DFT results

Crystal, Space group, Theory, Remark, Result, experiment
KMnF4·H2O, C2/c, r2SCAN+U, -, elastic constant C11 73.5 GPa; elastic constant C12 24.6 GPa; elastic constant C13 19.3 GPa; elastic constant C22 39.9 GPa; elastic constant C23 14.0 GPa; elastic constant C33 43.3 GPa, -
C8H9NO3, P-1, r2SCAN+rVV10, -, B/G ratio 2.15; longitudinal wave speed c_L 4.02 km/s; transverse sound velocity 2.15 km/s; mean sound speed 2.40 km/s; Debye temperature θ_D 350 K; minimum lattice thermal conductivity κ_min 1.1 W/m·K, -
ScCo2Sb, Fm-3m, r2SCAN meta-GGA, -, distance between the nearest cobalt and antimony atoms 2.68 angstrom; distance between the nearest scandium and cobalt atoms 2.68 angstrom, -
Y6Sb3AsSe2, C2/m, r2SCAN+rVV10, -, absorption cross section per unit volume of a small sphere in water from 400 to 700 nm 11 μm²/μm³; absorption cross section per unit volume of a small sphere in water from 700 to 1350 nm 13 μm²/μm³, -
natroxalate (disodium oxalate), -, r2SCAN meta-GGA, -, B/G ratio 2.12; longitudinal wave speed c_L 5.40 km/s; transverse sound velocity 2.91 km/s; mean sound speed 3.24 km/s; Debye temperature θ_D 426 K; minimum lattice thermal conductivity κ_min 1.2 W/m·K, -
tungsten sulfide selenide, P-3m1, r2SCAN+rVV10, -, average partial charge on tungsten by Bader partitioning 1.31 e; average partial charge on selenium by Bader partitioning -0.57 e; average partial charge on sulfur by Bader partitioning -0.74 e, -
Sc4CoAu, C2/c, r2SCAN meta-GGA, -, R at λ = 450 nm 43 %; R at λ = 550 nm 48 %; R at λ = 633 nm 50 %; R at λ = 650 nm 50 %, -
Ca3InBi2N, Immm, r2SCAN+rVV10, -, elastic constant C11 86.8 GPa; elastic constant C12 31.9 GPa; elastic constant C13 30.5 GPa; elastic constant C22 116 GPa; elastic constant C23 17.2 GPa; elastic constant C33 104 GPa, -
CsMnICl2, R-3m, r2SCAN+U+rVV10, -, I-site V_zz 30.4 ×10²¹ V/m²; electric field gradient asymmetry η at the iodine nucleus 0.04; size of the I NMR quadrupolar coupling C_Q 506 MHz; max. NQR freq. (I) 152 MHz; Cl-site V_zz -5.78 ×10²¹ V/m²; electric field gradient asymmetry η at the chlorine nucleus 0.77, -
MgNb2V2O8, C2, r2SCAN meta-GGA, -, mean-field ordering temperature 354 K; θ_CW -385 K; total magnon bandwidth W_mag 63 meV; maximum magnon velocity 23 km/s; velocity of the slowest spin waves 1.2 km/s, -
PdZnIn, I4/mmm, r2SCAN meta-GGA, -, unscreened plasma frequency 7.01 eV; rms Fermi velocity ⟨v_F²⟩^(1/2) 9.90 ×10⁵ m/s; product of electrical resistivity ρ and carrier mean free path λ 10.3 ×10⁻¹⁶ Ω m²; min. plasma freq. 6.92 eV; Drude plasma energy (maximum over directions) 7.18 eV; ρλ product along the best axis 10.1 ×10⁻¹⁶ Ω m², -
Mg6Ni5Rh, Cmmm, r2SCAN meta-GGA, -, nickel 3d occupation number per atom 9.1; normalized first moment of the occupied Ni 3d projected density of states about E_F -1.63 eV; rhodium 4d occupation number per atom 9.0; normalized first moment of the occupied Rh 4d projected density of states about E_F -2.32 eV, -
La3NpO4Cl4, P4mm, r2SCAN+U, -, formation energy -3.45 eV atom⁻¹, -
FeRuRh2, P4/mmm, r2SCAN meta-GGA, "metallic, and in good metals electrons carry most of the heat", B/G ratio 1.77; longitudinal wave speed c_L 6.31 km/s; transverse sound velocity 3.58 km/s; mean sound speed 3.98 km/s; Debye temperature θ_D 500 K; minimum lattice thermal conductivity κ_min 1.3 W/m·K, -
Mg4Rh2PdAg, R-3m, r2SCAN meta-GGA, -, ρλ product along the least favorable axis 15.2 ×10⁻¹⁶ Ω m², -
BaNi2N4, Cmmm, r2SCAN meta-GGA, -, formation energy -0.27 eV atom⁻¹, -
CaY2Rh2, P4/mbm, r2SCAN meta-GGA, -, "optical dielectric constant (real part, 633 nm) -0.17; imaginary part of the relative permittivity at 633 nm 18", -
ScRh3B, Pm-3m, r2SCAN meta-GGA, -, V/N 13.7 Å^3/atom, volume 13.56 Å³/atom (diffraction)
rubidium cadmium tribromide, Pnma, r2SCAN+rVV10, -, average partial charge on rubidium by Bader partitioning 0.84 e; average partial charge on cadmium by Bader partitioning 1.09 e; average partial charge on bromine by Bader partitioning -0.64 e, -
iron tetraboride, P63/mmc, r2SCAN meta-GGA, -, N(E_F) 0.27 per eV per atom, -
Mg2ZnGa8, P4/mmm, r2SCAN meta-GGA, -, N(E_F) 0.32 per eV per atom, -
NaCrSe2, R-3m, r2SCAN meta-GGA, -, m_e* (∥ ab) 0.46 m0; effective electron mass in the c direction 0.72 m0, -
CaPtAl9, P63/mmc, r2SCAN meta-GGA, -, average partial charge on calcium by Bader partitioning 1.38 e; average partial charge on platinum by Bader partitioning -4.78 e; average partial charge on aluminum by Bader partitioning 0.38 e, -
VAu3Al, P-1, r2SCAN meta-GGA, -, magnitude of the V spin magnetic moment with spin-orbit coupling 2.04 Bohr magnetons, -